Computed values

[r²SCANh] α-Li3BO3 (remark: of the electrons alone, at long wavelengths): refractive index = 1.58, birefringence = 0.0648
[PBEsol] half-Heusler LaPdBi: volume = 27 Å³ per atom
[B3LYP] HoCoO3 (Pnma) (remark: 4f levels left out): calculated least direct gap = 3.38 eV
[revTPSS] eta-carbide-type Ti4Ni2O: volume = 13 Å³ per atom [lab value: volume = 12.98 Å³/atom (diffraction)]
[r²SCAN+D4] InN: formation energy = -0.2 eV per atom [lab value: formation enthalpy = -4.8 kcal/mol (298 K)]
[B3LYP] Ba3Ho2P4S16 (Pbcn), on the r2SCAN structure (remark: 4f levels left out): calculated band gap = 3.8 eV
[r²SCAN-L] TaCl3 (C2/m): volume = 24 Å³ per atom [lab value: TaCl3 (Fd-3m): volume = 41.17 Å³/atom (diffraction)]
[B3LYP] monoclinic Ga2O3: lattice constant a = 12.402 Å, lattice constant b = 3.068 Å, lattice constant c = 5.852 Å, cell angle β = 103.81 degrees [lab value: a = 4.982, c = 13.433 Å (298 K, on the paper's own axes)]
[PBE] RbFeMo2O8 (P-3m1): spin moment of Fe = 3.79 μB [lab value: RbFeMo2O8 (P-3): ordered moment = 3.9 μB (for Fe, 2 K, neutron diffraction)]
[PBE+U] K2CrO4 (Pnma) (remark: of the electrons alone, at long wavelengths): refractive index = 1.64, birefringence = 0.0149 [lab value: refractive index = 1.74 (rhombic, at 589 nm)]
[PBEsol, Reuss's bound at 300 K, on the crystal relaxed again in that] MnAl2O4 spinel: bulk modulus = 187 GPa [lab value: bulk modulus = 200 GPa (single crystal, Brillouin scattering)]
[HSE06] defect chalcopyrite HgIn2Te4 (I-4), on the r2SCAN+rVV10 structure: calculated least direct gap = 1.30 eV [lab value: band gap = 0.86 eV]